Computed values

1. ReSSe, two-dimensional (2D) nanosheet, on the lattice of WSSe: PBE+SOC (remark: doubtful) work function Φ 4.32 eV
2. ordered In0.5Ga0.5P (#166): vdW-DF-cx V/N 19.1 Å³/atom
3. austenite (iron): SevenNet-0 (machine-learned potential) (remark: not the ground state) longitudinal sound speed in the polycrystalline material 3.526 km s⁻¹, S-wave velocity of the polycrystalline material 2.491 km s⁻¹, θ_D^el 365.4 K [observed: Fe (Im-3m): longitudinal speed of sound = 5.95 km/s (polycrystal, 295 K); Fe (α, Im-3m): transverse speed of sound = 3.24 km/s (298 K), Debye temperature = 467 K (bulk)]
4. NbZrSnO6 (P3m1), on the lattice of NbZrTiO6: DFT-PBE mean nearest-neighbor separation 2.116 Å, ⟨d_NN⟩ (Sn site, 8-fold coordination) 2.201 Å
5. ilmenite-type MnNiO3 (R-3), +0.8% biaxial strain in the (0001) plane: DFT-PBEsol magnetic moment per atom 0.20 Bohr magnetons per atom [observed: unstrained MnNiO3 (R-3): saturation moment per atom = 0.152 μB (0 K)]
6. Ti2PtZn (P4/mmm): AM05 near-Fermi-level density of states (DOS, window half-width ≈ 0.2 eV) 0.979 states/eV per atom, average v_F 2.940 10⁵ m/s
7. In2Si2O7 (C2/m), +2.25% biaxial strain in the (100) plane: DFT-PBE (remark: doubtful) hole effective mass (harmonic mean over directions) 2.112 mₑ
8. MgCdH3F (#38): DFT-PBEsol lowest Γ-point phonon frequency excluding acoustic modes (imaginary reported as negative) 63.72 1/cm
9. GeTi3O8 (#12): MACE-MPA-0 (machine-learned potential) G_VRH 106.6 GPa, isotropic Young's modulus in the Voigt–Reuss–Hill (VRH) scheme 271.2 GPa, Voigt-Reuss-Hill Poisson ratio ν_VRH 0.272, longitudinal sound speed in the polycrystalline material 8.636 km s⁻¹, S-wave velocity of the polycrystalline material 4.834 km s⁻¹, θ_D^el 732.9 K
10. BiMnO3 (R3m), -1% biaxial strain in the (11-20) plane: DFT-PBE c-axis lattice parameter 7.071 Å, theoretical density 8.086 g/cc, mean nearest-neighbor separation 2.018 Å, minimum distance from O to its nearest neighbors 1.953 Å, maximum first-shell bond length around oxygen 2.251 Å, (11-20) out-of-plane strain 0.727 % [observed: unstrained BiMnO3 (perovskite): density = 8.43 g/cm³ (from unit-cell volume)]
11. GeSi2N4 (#6), -1.2% biaxial strain in the (100) plane: DFT-PBE electron effective mass m* 0.42 mₑ
12. ordered GaTe0.5Se0.5 (#187), -1% biaxial strain in the (0001) plane: PBE+D3(BJ) (0001) out-of-plane strain 0.579 %
13. ordered CsCl0.5Br0.5 (#99), -0.5% biaxial strain in the (001) plane: PBE0@PBE calculated E_gap 6.34 eV
14. MgZnAl4O8 (#216): DFT-PBE calculated lowest direct bandgap 4.523 eV
15. Fe2Co3Ni3 (#99), +1% uniaxial strain along [001]: EAM (force field) V/N 11.2 Å³/atom
16. In2GeSiO7 (#8): SevenNet-0 (machine-learned potential) G_VRH 48.08 GPa, isotropic Young's modulus in the Voigt–Reuss–Hill (VRH) scheme 128.8 GPa, Voigt-Reuss-Hill Poisson ratio ν_VRH 0.340, longitudinal sound speed in the polycrystalline material 6.194 km s⁻¹, S-wave velocity of the polycrystalline material 3.051 km s⁻¹, θ_D^el 434.5 K